Simulation summary

As2 B1 In2 P1 (space group Pm) | r2SCAN | V/N 22.5 Å3/atom
ordered ZnSe0.5Te0.5 (space group R3m), ordering with R3m symmetry, 12% of pairs unlike | r2SCAN | V/N 25.6 Å3/atom
N2 O1 Zr2 (space group I4/mmm), (100) in-plane biaxial strain of +3% | SCAN+rVV10 | V/N 18.0 Å3/atom
Al1 Ru7 (space group P2/m) | GFN1-xTB (tight binding) | V/N 13.6 Å3/atom
Co1 H6 Na1 Pb1 (space group F-43m) | r2SCAN | V/N 10.4 Å3/atom
copper indium telluride (space group Pmn21) | r2SCAN | V/N 30.5 Å3/atom [experiment: CuInTe2 (I-42d): volume 29.33 Å³/atom (diffraction)]
Bi1 Sb2 Y3 (space group P-3m1) | r2SCAN | V/N 30.5 Å3/atom
Pt6GeSi2 (space group Cmcm) | r2SCAN | V/N 15.9 Å3/atom
Pb2 S2 Sb2 Te3 (space group Cm) | LDA | V/N 30.3 Å3/atom
Pd2 Ru1 Sc4 Zn1 (space group R-3m) | PBEsol | V/N 17.2 Å3/atom
Co1 Cu1 Mn2 Se4 (space group P-42m) | r2SCAN (remark: doubtful: it relaxed to a cell whose proportions differ from the given one's by over 8%) | V/N 24.1 Å3/atom
Co5 Mn1 Tl6 (space group Cmmm), (001) in-plane biaxial strain of +1% | r2SCAN (remark: doubtful) | V/N 17.8 Å3/atom
Sb1 Se2 (space group C2) | r²SCAN+D3(BJ) | V/N 27.3 Å3/atom
B2 VRu (space group Pm-3m) | SCAN | V/N 13.1 Å3/atom [experiment: volume 13.50 Å³/atom (diffraction)]
Ca1 Co1 Ir1 Si2 (space group C2) | MACE-MPA-0 (machine-learned potential) | V/N 16.0 Å3/atom
Co7 Pt1 (space group Fm-3m), (001) in-plane biaxial strain of +2% | EAM (force field) | V/N 11.5 Å3/atom